First-principles data

Within MACE-MPA-0 (machine-learned potential), the (11-20) face of Ca2NI (R-3m) (slab thickness = 5.6 Å) is found to have a specific surface energy of 0.65 J m⁻².

Within rev-vdW-DF2, a two-dimensional structure of Sn2SSe (Amm2) (1-layer) is found to have an average nearest-neighbor distance ⟨d_NN⟩ of 2.645 Å, a vertical height h between the lowest and highest atoms of 2.815 Å and a unit-cell parameter a of 4.208 Å.

Within PBE, the (11-20) surface of InAuNiSn (P3m1) (8.3 Å film) (remark: doubtful: it includes the strain energy of another functional's geometry) is found to have a specific surface energy of 0.85 J m⁻².

Within PBEsol, the (1 0 0) face of Re2SiGe (P21) (slab thickness = 4.9 Å) is found to have a WF of 4.83 eV.

Within HSE06, a film with its surfaces parallel to the (110) planes of CuCl (thickness ~9 Å, F replacing the outermost Cl atoms) is found to have a calculated band-gap energy of 2.10 eV.

Within SevenNet-0+D3(BJ) (machine-learned potential), rock-salt LiCl (Fm-3m) is found to have a cell volume per atom of 16.1 Å3/atom. Experiment gives LiCl (Fm-3m) a volume of 17.00 Å³/atom (diffraction).

Within r2SCAN, K4ZnAsP (R3m) is found to have a cell volume per atom of 35.3 Å3/atom.

Within PBE, 3R-AgCrO2 (remark: not the ground state) is found to have a net magnetization of 0.75 μ_B/atom.

Within SevenNet-l3i5 (machine-learned potential), the (0 1 0) face of RuGeO4 (Cmmm) (slab thickness = 9.5 Å) is found to have a specific surface energy of 1.19 J m⁻².

A neutral N vacancy in TiN (I4/mmm) (+3% biaxial (001) strain, 32-atom supercell, Ti-rich conditions) was studied in LDA (remark: doubtful: it includes the strain energy of another functional's geometry), where its energy of formation equals -0.99 eV.

HgZnSeTe (R3m) was studied in PET-MAD-S 1.6 (machine-learned potential), where its cell volume per atom equals 29.0 Å3/atom.

Y on the Hf site in HfZrO4 (P-4m2) (25% Y doping) was studied in r2SCAN, where its unit-cell parameter a equals 3.635 Å, its c equals 5.203 Å, its avg. dopant–NN distance (4 neighbors) equals 2.292 Å and its relative variation of the volume per atom equals 2.342 %.